Calculated properties

CdZnSSe (space group P3m1), (11-20) surface, 8.2 Å film by LDA => ionization potential (IP) 5.99 eV
Si2GeSn (space group R3m), (11-20) surface, 8.2 Å film, hydrogen-capped by PBE => ionization potential (IP) 4.62 eV
MgO, (001)-oriented surface, 17.0 Å film by HSE06+D3(BJ) => ionization potential (IP) 6.38 eV; vs experimental value: MgO (Fm-3m): ionisation energy = 9.1 eV (UPS)
CsAsF<sub>6</sub> (space group R-3), (11-20)-oriented surface, 3.7 Å film by PBE => ionization potential (IP) 8.97 eV
hexagonal GdCl<sub>3</sub>, (0001)-oriented surface, 4.0 Å film by PBEsol => ionization potential (IP) 8.15 eV
NaBaBi (space group P-62m), (10-10)-oriented surface, 7.4 Å film by HSE06@PBE => ionization potential (IP) 3.13 eV
ordered Mg<sub>0.5</sub>Zn<sub>0.5</sub>O (space group P3m1), (11-20)-oriented surface, 8.2 Å film by PBE => ionization potential (IP) 5.30 eV
SnO2 (space group P42/nmc), (100) surface, 7.2 Å film by PBE => ionization potential (IP) 6.72 eV; vs experimental value: SnO2 (rutile, P42/mnm): ionisation energy = 8.5 eV
HfTiO4 (space group Pmma), (100) surface, 5.8 Å film by PBEsol => ionization potential (IP) 6.53 eV
InGaMgO4 (space group R3m), (11-20) surface, 6.7 Å film by PBEsol => ionization potential (IP) 6.13 eV
θ-Al2O3 (space group C2/m), (100) surface, 11.6 Å film by PBE+D3(BJ) => ionization potential (IP) 6.93 eV
ZrSSe (space group C2/m), sheet, 1 layer by PBE => ionization potential (IP) 5.86 eV
stishovite (SiO<sub>2</sub>) (space group P4<sub>2</sub>/mnm), (100)-oriented surface, 8.5 Å film by PBE => ionization potential (IP) 8.64 eV; vs experimental value: SiO2 (amorphous): ionisation energy = 9.4 eV
GeSb<sub>2</sub>Se<sub>2</sub>Te<sub>2</sub> (space group R-3m), (10-11)-oriented surface, 10.6 Å film by LDA => ionization potential (IP) 4.69 eV
CuAlNCl (space group P3m1), (11-20)-oriented surface, 9.7 Å film by PBE => ionization potential (IP) 5.14 eV
Pt<sub>3</sub>SSe<sub>5</sub>, P atom occupying a S lattice site (P<sub>S</sub>) in a sheet, 1 in 4 by LDA (remark: doubtful) => ionization potential (IP) 5.66 eV
Sn<sub>3</sub>PbO<sub>4</sub>, sheet by PBEsol (remark: doubtful) => ionization potential (IP) 5.47 eV
ZnSiN2 (space group R3m), (11-20) surface, 6.2 Å film by PBE => ionization potential (IP) 5.63 eV
polar orthorhombic ZrO<sub>2</sub>, (100)-oriented surface, 7.9 Å film by PBE => ionization potential (IP) 7.30 eV
W3MoS6Se2 (space group Cm), sheet, 2 layers by LDA (remark: doubtful) => ionization potential (IP) 5.72 eV
Ga<sub>2</sub>AlAs<sub>3</sub> (space group P3m1), (11-20)-oriented surface, 10.0 Å film by r2SCAN => ionization potential (IP) 5.32 eV
InAs, (110) film, about 9 Å thick by PBE => ionization potential (IP) 4.90 eV
LiNbO<sub>3</sub> (space group C2/c), (001)-oriented surface, 19.6 Å film by HSEsol => ionization potential (IP) 7.23 eV
Ge3C (space group P3m1), (11-20) surface, 7.2 Å film by LDA => ionization potential (IP) 4.88 eV